crystal & symmetry & system & method & remark & result & observed \\
\hline
TiNbFe4 & F-43m & Os substituting for Fe, 1 in 16 & r2SCAN & doubtful & lattice parameter along the a axis 6.885 angstrom; average distance from the dopant site to its 6 nearest neighbors 2.493 angstrom; volume change per atom 1.247 % & - \\
Zr$_{2}$Ni$_{2}$Ag & P4/mbm & Cu$_{\mathrm{Ni}}$ defect, 1 in every 12 substituted & r2SCAN & - & lattice parameter along the a axis 7.096 angstrom; unit-cell parameter c 3.285 angstrom; average distance from the dopant site to its 9 nearest neighbors 2.709 angstrom; volume change per atom 0.432 % & - \\
Ta2GaC MAX phase & P63/mmc & - & PBEsol & - & lattice parameter along the a axis 3.096 angstrom; unit-cell parameter c 13.50 angstrom & a = 3.104, c = 13.57 Å (cell quoted from ICSD 617926) \\
Sn3PS4F3 & R3 & - & PBEsol & - & lattice parameter along the a axis 12.47 angstrom; unit-cell parameter c 5.541 angstrom & - \\